First-principles data

| crystal | space group | case | functional | remark | result | experimental value |
|---|---|---|---|---|---|---|
| monoclinic arsenic tritelluride | - | uniaxially strained by -4.5% along [001], zero transverse strain | LDA | - | E_strain 11.84 meV per atom; axial stress under uniaxial loading (tensile positive) -3.050 GPa | - |
| tungsten dioxide (WO2) | P21/c | - | TASK | doubtful: so small a gap may close between the k-points | calculated VBM–CBM gap 0.03 eV | - |
| Ti6O | P-31m | +1.2% uniaxial strain parallel to [0001] | GGA-PBEsol | without LO-TO splitting | highest-frequency Γ mode without LO–TO splitting 512 cm-1 | - |
| Ca4Fe | Pm-3m | on the lattice of Ca4Pt | HSE06 | - | minimum optical phonon frequency ω_min at the Γ point (imaginary modes negative) 49.87 cm-1 | - |
| CaZn2Ga4 | I4/mmm | - | r²SCAN | - | DOS within ~0.2 eV of EF 0.273 states/eV per atom | - |
| ZrHfSe2Te2 | P2/m | lattice parameters set to ZrTiSe2Te2 values | rVV10 | - | mean nearest-neighbor separation 2.761 Å; average of the 6 shortest interatomic distances from the Hf site 2.825 Å | - |
| SrIrRh | Imma | - | GGA-PBEsol | without LO-TO splitting | highest-frequency Γ mode without LO–TO splitting 214 cm-1 | - |
| W3Mn | Cmmm | - | HSE06 | doubtful | minimum optical phonon frequency ω_min at the Γ point (imaginary modes negative) 79.62 cm-1 | - |
| MgZn2O3 | I4/mmm | +0.75% biaxial strain in the (001) plane | r²SCAN | - | calculated VBM–CBM gap 2.24 eV | MgZn2O3 (alloy, P63mc): band gap 3.99 eV (film, optical transmission) |
| Li2TeBr4I2 | I4/m | - | GGA-PBEsol | - | average electron effective mass 0.46 m_0 | - |
| RbMgSb | P4/nmm | at 0.5 gigapascals | GGA-PBEsol | - | minimum optical phonon frequency ω_min at the Γ point (imaginary modes negative) 63.57 cm-1 | - |
| Al2B | P63/mmc | - | HSE06+D3(BJ) | - | calculated VBM–CBM gap 0.00 eV | - |
| YPd2Al | P63/mmc | +2.25% shear deformation between [11-20] and [1-100] | OFR2 | - | DOS within ~0.2 eV of EF 0.568 states/eV per atom; E_strain 1.055 meV per atom; σ_shear 0.832 GPa | - |
| NaLu2NbO6 | R3 | - | HSE06 | without LO-TO splitting | highest-frequency Γ mode without LO–TO splitting 718 cm-1 | - |
| Fe2Pd3Zn | P4/mmm | - | HSEsol | - | calculated VBM–CBM gap 0.00 eV | - |
| BaZn3Ga | I4mm | - | PET-OMAD-S (machine-learned potential) | - | bulk modulus K 49 GPa | - |
| ZnCdSn2Sb4 | I-4 | - | GGA-PBEsol | - | minimum optical phonon frequency ω_min at the Γ point (imaginary modes negative) 36.92 cm-1 | - |
| CuAu-ordered copper indium sulfide | P-4m2 | - | M11 | - | calculated VBM–CBM gap 5.80 eV | CuInS2 (chalcopyrite, I-42d): band gap 1.5 eV (298 K) |
| CsCdHgGaSe4 | C2 | - | r²SCAN | - | hole effective mass (harmonic mean over directions) 1.219 m_0; frequency of the highest optical mode at Γ in the computed cell 255.4 cm-1 | - |
| Ag3TeF | R3 | - | GGA-PBEsol | - | average electron effective mass 0.83 m_0 | - |
| BaCdAu2Zn | F222 | - | HSE06 | - | calculated VBM–CBM gap 0.00 eV | - |
| HgZn4Te5 | R3m | at 2 gigapascals | LDA | - | V/N 28.2 Å³/atom | - |
| In2Ga3AlP6 | P-4m2 | - | GFN1-xTB (tight binding) | - | polycrystalline shear modulus in the Voigt-Reuss-Hill approximation 34.32 GPa; Young's modulus (Voigt–Reuss–Hill average) 88.89 GPa; single-crystal elastic constant C11 123.6 GPa; single-crystal elastic constant C12 35.38 GPa; single-crystal elastic constant C13 57.29 GPa; single-crystal elastic constant C33 103.1 GPa | - |
| InN | F-43m | +2% uniaxial strain along [110] | PBEsol on HSE06 bands + SOC | - | 300 K electron mobility averaged over x, y and z 12640 cm² V⁻¹ s⁻¹; electron mobility along the stress direction at 300 K 11510 cm² V⁻¹ s⁻¹; average μe perpendicular to the stress direction at T = 300 K 13200 cm² V⁻¹ s⁻¹ | unstrained InN (zincblende, F-43m): electron mobility 220 cm²/(V s) (300 K) |